Simulation summary

According to HSE, a sheet of GeSe has a calculated smallest direct gap of 1.540 eV.
According to GLLB-SC, tetragonal Hf<sub>3</sub>O<sub>8</sub>Ti (#121) has a calculated smallest direct gap of 5.803 eV.
Measurements on F3O4PSn3 (R3) find an optical gap of 4.31 eV (at room temperature, by diffuse reflectance, on a powder). According to GGA-PBEsol, rhombohedral F<sub>3</sub>O<sub>4</sub>PSn<sub>3</sub> (#146) has a calculated smallest direct gap of 3.868 eV.
According to PBE+D3(BJ), Cd3SSeTe (P3m1) (-3% biaxial strain in the (11-20) plane) has a calculated smallest direct gap of 0.163 eV.
According to GGA-PBE, monoclinic CdO<sub>7</sub>V<sub>2</sub>Zn (#5) (under biaxial strain of +1.5% in the (001) plane) has a calculated smallest direct gap of 2.490 eV.
At the HSE level, cubic La<sub>2</sub>O<sub>7</sub>Si<sub>2</sub> (#227) (ε = -2.4% along [001], all other strain components zero) shows a calculated smallest direct gap of 5.730 eV.
According to PBE0@PBE, Li4SiCS6 (C2) has a calculated smallest direct gap of 3.213 eV.
Experiment gives AsIn (wurtzite, P63mc) a band gap of 0.44 eV (nanostructure, 300 K, polarized photocurrent spectroscopy). At the r²SCAN level, wurtzite AsIn (#186) shows a calculated smallest direct gap of 0.156 eV.
According to GLLB-SC, MgZnGe2O6 (R3) (at 6 GPa) has a calculated smallest direct gap of 5.739 eV.
At the HSE06@PBE level, Pb2OF2 (C2/m) shows a calculated smallest direct gap of 3.723 eV.
According to GGA-PBEsol, rhombohedral CdO<sub>3</sub>Zn<sub>2</sub> (#146) (at a pressure of 5 GPa) has a calculated smallest direct gap of 0.157 eV.
As measured, OZn (F-43m) has a band gap of 3.27 eV (zinc blende). At the HSE level, cubic OZn (#216) shows a calculated smallest direct gap of 2.375 eV.
According to PBE0@PBE, monoclinic Ge<sub>3</sub>S<sub>2</sub>Se<sub>2</sub>Sn (#6) has a calculated smallest direct gap of 2.078 eV.
At the GGA-PBE level, monoclinic InN<sub>4</sub>Sc<sub>3</sub> (#11) (+0.75% uniaxial deformation along [100]) shows a calculated smallest direct gap of 0.951 eV.
According to r²SCAN, monoclinic AlGaInP<sub>3</sub> (#8) (+1.5% (100) biaxial strain, out-of-plane dimension fixed) has a calculated smallest direct gap of 1.769 eV.
At the GW (G₀W₀@LDA) level, ZrHfO4 (P4/mmm) shows a calculated smallest direct gap of 5.055 eV.
Measurements on Ga0.75Al0.25As (alloy, F-43m) find a band gap of 1.81 eV (film, 300 K, direct, reflectivity). At the HSE06@PBE level, orthorhombic AlAs<sub>4</sub>Ga<sub>3</sub> (#38) (at a pressure of 1.5 GPa) shows a calculated smallest direct gap of 1.605 eV.
Experiment gives Br3CsHg (trigonal noncentrosymmetric, P32) a band gap of 3.0 eV (powder, UV-vis diffuse reflectance). According to HSE06@PBE, hexagonal Br<sub>3</sub>CsHg (#194) has a calculated smallest direct gap of 2.744 eV.
At the mBJ level, Ga3AlIn2N6 (P31m) (+3% uniaxial strain along [1-100], other dimensions held) shows a calculated smallest direct gap of 2.208 eV.
At the GW (G₀W₀@PBE) level, GaAl2PAs2 (P3m1) (at 2 GPa) shows a calculated smallest direct gap of 2.212 eV.
Experiment gives MgO4Zn3 (alloy, P63mc) a band gap of 3.83 eV (film, optical absorption). At the PBE+D3 level, monoclinic MgO<sub>4</sub>Zn<sub>3</sub> (#8) shows a calculated smallest direct gap of 1.244 eV.
At the PBE0 level, trigonal AlGaSb<sub>2</sub> (#156) shows a calculated smallest direct gap of 1.256 eV.
According to HSE06@PBE, monoclinic GeN<sub>8</sub>Si<sub>2</sub>Sn<sub>3</sub> (#6) (under biaxial strain of +3% in the (001) plane) has a calculated smallest direct gap of 2.541 eV.
At the r2SCANh level, orthorhombic HfO<sub>6</sub>Pb<sub>2</sub>Ti (#25) (+1.5% uniaxial deformation along [010]) shows a calculated smallest direct gap of 3.518 eV.